DFT-PBEsol gives Nb a DOS near EF (about ±0.2 eV) of 1.528 states/eV per atom and an average Fermi velocity of 5.546 10⁵ m/s.
DFT-PBE gives tetragonal Al2CoCu [P4/mmm] a lowest zone-centre optic mode frequency (negative when imaginary) of 148.4 cm^-1.
DFT-PBEsol gives monoclinic HfN6Zr5 [C2/m] a DOS near EF (about ±0.4 eV) of 0.305 states/eV per atom, a G_VRH of 162.2 GPa and a modulus of elasticity (Hill average) of 405.9 GPa.
DFT (LDA) predicts that rhombohedral O8Si3Ti [R3m] (+2.25% [0001]/[1-100] shear strain) (remark: doubtful: the differences between the cells may be largely numerical noise or rounding) has a hole effective mass mh* harmonically averaged over directions of 1.450 m_e.
MS2 gives a sheet of SbVN2Cl2 (+1.6% biaxial strain in its plane) a DOS near EF (about ±0.2 eV) of 0.336 states/eV per atom.
PET-OMat-S (machine-learned potential) gives orthorhombic NiPdSi2 [Pmm2] (remark: doubtful) an average volume per atom of 13.0 Å³/atom.
rSCAN gives trigonal MoSeTe3W [P3m1] (under biaxial strain of +1% in the (0001) plane, other dimensions fixed) a calculated minimum direct band gap of 0.623 eV.
DFT-PBEsol gives tetragonal BiKMg [P4/nmm] a C33 of 33.05 GPa, a C44 of 10.02 GPa, a VRH Poisson's ratio of 0.242, a polycrystalline longitudinal elastic wave velocity vl of 2.950 km s⁻¹, a polycrystalline shear wave velocity of 1.720 km s⁻¹ and a θD from elastic constants of 177.1 K. Experiment gives it a Debye temperature of 212 K (single crystal, calorimetric, T^3 term of heat capacity).
DFT-PBE gives monoclinic AlGa2O12P3 [C2] (uniaxial strain ∥ [010]: +2%) an a-axis lattice constant of 8.686 Å, a length of lattice vector b of 5.123 Å, a cell parameter along the c axis of 11.16 Å, a ρ of 3.017 g/cc, an average nearest-neighbor distance of 1.588 Å and a shortest bond length from P to its first coordination sphere of 1.538 Å.
PBE+D3 gives In4Se3S [R3m] (-2.4% biaxial strain in the (0001) plane, other dimensions held) (remark: doubtful: it includes the strain energy of another functional's geometry) a strain energy per atom of 13.14 meV per atom.
PBE+D3(BJ) predicts that monoclinic Mo4SSe5Te2 [Pm] (uniaxial strain ∥ [010]: -2.25%) has an average volume per atom of 20.1 Å³/atom.
PBE+D3(BJ) predicts that monoclinic Mo4S5Se3 [Cm] has an average volume per atom of 18.2 Å³/atom.
DFT-HSE06 gives cubic Sb4Sc2Zn3 [P-43m] (at p = 1 GPa) a calculated energy band gap of 1.15 eV.
SevenNet-l3i5 (machine-learned potential) predicts that Ti4TaGa4Al [C2/m] (+2% uniaxial strain along [001]) has a strain energy per atom of 1.252 meV per atom and a stress along the uniaxial loading direction (positive for tension) of 1.207 GPa.
DFT (LDA) predicts that zinc blende BeSe has a one-third of the trace of the high-frequency dielectric tensor of 6.134, an isotropically averaged refractive index n(λ → ∞) of 2.477 and a birefringence (ne − no) of 0.000. In experiments on it, the electronic permittivity is 6.1.
DFT-PBE predicts that tetragonal CdHgSTe [P4/mmm] has a calculated energy band gap of 0.00 eV.
PET-MAD-S 1.6 (machine-learned potential) gives trigonal Hf2MoN3 [P-3m1] a G_VRH of 95.51 GPa, a modulus of elasticity (Hill average) of 253.4 GPa, a C11 of 360.9 GPa, a C12 of 196.2 GPa, a C13 of 173.0 GPa and a C33 of 383.2 GPa.
DFT-PBE gives tetragonal Hf3O8Zr [P-4m2] (biaxially strained by +1% in the (110) plane) an average volume per atom of 11.5 Å³/atom.
DFT (LDA) gives LiSbBr4 [P2/m] (at 1 GPa) an average volume per atom of 26.2 Å³/atom.
PET-OMAD-S (machine-learned potential) gives rhombohedral C3Nb2SiTa2 [R3m] a formation energy from the elements of -0.60 eV atom⁻¹.
DFT-PBEsol gives rhombohedral Mn2SSe [R-3m] (biaxially strained by +3% in the (0001) plane) (remark: without LO-TO splitting) a highest phonon wavenumber at q = 0 (without LO–TO splitting) of 239 cm^-1.
DFT-PBEsol gives La2PbSnO6 [R-3] (-1% biaxial strain in the (0001) plane) a calculated minimum direct band gap of 2.953 eV.
DFT-PBEsol gives tetragonal Li4N2Sr [I4_1/amd] an average volume per atom of 13.7 Å³/atom.
PBE+U predicts that Rb3MgNi2F9 [P63/mmc] has a largest single-site spin moment (m_max) of 1.840 Bohr magnetons.
DFT-r2SCAN gives Sn2Si3Ge5 [Imm2] (-1.5% uniaxial strain along [010]) a strain energy per atom of 2.388 meV per atom and a stress along the uniaxial loading direction (positive for tension) of -2.039 GPa.
DFT-PBE predicts that orthorhombic GeO4Sn [Cmmm] (biaxially strained by +1.5% in the (010) plane) has a maximum distance from O to its first-shell neighbors of 2.103 Å and a lattice strain perpendicular to the (010) planes of -0.337 %.
DFT-PBE gives a 2D form of BiI3 an a-axis lattice constant of 7.829 Å, an average nearest-neighbor distance of 3.120 Å and a thickness d from the bottommost to the topmost atom of 3.644 Å.
PBE+D3(BJ) gives monoclinic FeNbSe4 [Cm] (biaxially strained by -0.5% in the (100) plane) an a-axis lattice constant of 12.70 Å, a length of lattice vector b of 3.359 Å, a cell parameter along the c axis of 5.543 Å, a ρ of 6.597 g/cc, an average nearest-neighbor distance of 2.436 Å and a shortest bond length from Fe to its first coordination sphere of 2.411 Å.
DFT-PBE predicts that rhombohedral GeSi [R-3m] (under biaxial strain of +2% in the (0001) plane, other dimensions fixed) (remark: without LO-TO splitting) has a highest phonon wavenumber at q = 0 (without LO–TO splitting) of 443 cm^-1. As measured, Si0.5Ge0.5 (diamond-type random alloy, Fd-3m) has a highest zone-centre phonon of 490 cm⁻¹ (film, 300 K, Raman scattering).
optB88-vdW predicts that ReSTe [R3m] has a C13 of 33.74 GPa, a C33 of 61.18 GPa, a C44 of 16.10 GPa and a VRH Poisson's ratio of 0.311.
PET-OMat-S+D3(BJ) (machine-learned potential) gives SnPtS4 [P2/m] a bulk elastic modulus of 48 GPa.
PET-OMat-S (machine-learned potential) predicts that rhombohedral Sb (biaxially strained by +3.6% in the (0001) plane) has a strain energy per atom of 20.86 meV per atom and a mean in-plane normal stress in the tension-positive convention of 2.786 GPa.